| Crystal | Space group | Method | Result | experiment |
|---|---|---|---|---|
| MoNpO₄ | #65 | r2SCAN+U | Np spin moment magnitude (with SOC) 1.88 Bohr magnetons; Mo spin moment magnitude (with SOC) 1.68 Bohr magnetons; net spin moment with SOC 4.88 μB per formula unit | - |
| Nb4VNi4P4 | I4/m | r2SCAN | reflectance at 450 nm 49 %; reflectance at 550 nm 51 %; reflectance at 633 nm 52 %; reflectance at 650 nm 53 % | - |
| C3H5N7O2 | Cc | r2SCAN+rVV10 | volume per atom 9.3 Å3/atom | volume = 9.75 Å³/atom (173 K, diffraction) |
| Ac₂LaRb₃Te₆ | #12 | r2SCAN+rVV10 | volume per atom 42.1 Å3/atom | - |